{"formula": "MnAgF6 (manganese silver fluoride)", "sg": "R-3", "case": "on the lattice of ReAgF6", "xc": "DFT-LDA", "net magnetic moment μ [μB per atom]": 0.3}
{"formula": "CsReF6 (cesium rhenium fluoride)", "sg": "R-3m", "lab value": "CsReF6 (R-3): volume 18.11 Å³/atom (diffraction)", "xc": "r2SCAN meta-GGA", "atomic volume [Å^3/atom]": 18}